DFT results

Crystal & Space group & System & Functional & Remark & Result & experiment \\
\hline
Pd2CuSn4 & R-3m & +2% biaxial strain in the (11-20) plane & optB88-vdW & - & DOS within ~0.2 eV of E_F 0.390 states/eV per atom & - \\
Ga3Se2S & Immm & - & PET-MAD-S 1.6 (machine-learned potential) & - & heat of formation -0.41 eV atom⁻¹ & - \\
AlGaS₂Te & P4₃, #78 & - & WC & - & calculated VBM–CBM gap 2.26 eV & - \\
PdNiSn & P4/nmm, #129 & - & SOGGA & - & DOS within ~0.2 eV of E_F 0.258 states/eV per atom & - \\
V₁₂Ga₂SiGe & Fm-3, #202 & - & PET-OMat-S (machine-learned potential) & - & volume per atom 13.5 Å^3/atom & - \\
dhcp Al & - & - & MS2 & - & volume per atom 16.3 Å^3/atom & Al (Fm-3m): volume 16.60 Å³/atom (diffraction) \\
BaMnO₃ & P-3m1, #164 & - & DFT (r2SCAN) & not the ground state & density ρ 6.372 g/cm3; mean nearest-neighbour distance 2.097 Å; unit-cell parameter a 5.612 Å; c 11.48 Å; average distance from the Mn site to its 6 nearest neighbors 1.928 Å & BaMnO3 (β, hexagonal, P63/mmc): density 6.07 g/cm³ (pycnometry) \\
Hf₂IrGe₂ & P4/mbm, #127 & - & DFT (r2SCAN) & - & heat of formation -0.79 eV atom⁻¹ & - \\
NiS₂ & P6₃mc, #186 & -3.6% [11-20] uniaxial strain, lateral dimensions fixed & rVV10 & - & DOS within ~0.2 eV of E_F 0.389 states/eV per atom; E_strain 11.88 meV/atom; uniaxial stress (+ tensile, − compressive) -6.436 GPa & - \\
UNi₂Ge₂ & I4/mmm, #139 & (100) in-plane biaxial strain of +3% & PBEsol+SOC & - & magnetic moment 0.00 Bohr magnetons per atom & - \\
MnCdAl₂ & I4/mmm, #139 & - & DFT (PBEsol) & not the ground state & lowest ω_opt(Γ) (< 0 if imaginary) 108.1 cm⁻¹ & - \\
D0a NbPt₃ & - & (100) in-plane biaxial strain of -1% & WC & - & DOS within ~0.2 eV of E_F 0.600 states/eV per atom & - \\
Sc₅Co₄In & P4/mmm, #123 & - & hybrid DFT (HSE06) & - & max. atomic spin moment m_s 1.660 μB & - \\
B6NP4As & P3m1 & at 10 GPa & hybrid DFT (HSE06) & - & volume per atom 10.4 Å^3/atom & - \\
Ge2N2O & Cmc21 & - & hybrid DFT (HSE06) & - & calculated lowest direct bandgap 4.606 eV & - \\
A15 V₃Sn & Pm-3n, #223 & - & DFT (r2SCAN) & - & volume per atom 15.0 Å^3/atom & volume 14.99 Å³/atom (diffraction) \\
Ca₃Al₃Sn₂SbO₁₄ & P321, #150 & - & MACE-MPA-0 (machine-learned potential) & - & modulus of rigidity (Hill average) 23.29 GPa; Hill Young's modulus E_H 64.46 GPa; elastic tensor component C11 109.3 GPa; elastic tensor component C12 81.63 GPa; elastic tensor component C13 66.61 GPa; elastic tensor component C33 201.6 GPa & - \\
SrTaNO₂ & P4mm, #99 & - & hybrid DFT (HSE06) & - & density ρ 7.768 g/cm3; mean nearest-neighbour distance 2.078 Å; unit-cell parameter a 3.965 Å; c 4.277 Å; average distance from the Sr site to its 8 nearest neighbors 2.753 Å & - \\
Au2NiSn & P4/mmm & - & DFT (PBEsol) & - & lowest ω_opt(Γ) (< 0 if imaginary) 51.36 cm⁻¹ & - \\
β-cristobalite SiO₂ & I-42d, #122 & - & hybrid DFT (HSE06) & - & unit-cell parameter a 5.032 Å; c 7.332 Å; density ρ 2.150 g/cm3; mean nearest-neighbour distance 1.609 Å; shortest bond length from Si to its first coordination sphere 1.609 Å; longest center-to-vertex distance in the Si coordination polyhedron 1.609 Å & a = 5.07, c = 7.17 Å (β-cristobalite); SiO2 (α-tridymite): density 2.27 g/cm³ (298 K) \\
Sn₂Ge₃S₂Se₃ & R3m, #160 & - & PET-OMat-S (machine-learned potential) & - & modulus of rigidity (Hill average) 19.72 GPa; Hill Young's modulus E_H 49.40 GPa; elastic tensor component C11 74.81 GPa; elastic tensor component C12 21.28 GPa; elastic tensor component C13 23.57 GPa; elastic tensor component C33 34.18 GPa & - \\
Ni₂CuIn & Pmmn, #59 & - & DFT (PBEsol) & - & DOS within ~0.2 eV of E_F 0.467 states/eV per atom & - \\
Fe₄CoNi₁₅ & P4/mmm, #123 & at 6 GPa & DFT (r2SCAN) & - & change in cell volume -2.680 % & - \\
La₂YO₂ & I4/mmm, #139 & - & DFT (r2SCAN) & - & density ρ 4.508 g/cm3; mean nearest-neighbour distance 2.700 Å; unit-cell parameter a 4.047 Å; c 17.93 Å; average distance from the Y site to its 20 nearest neighbors 4.513 Å & - \\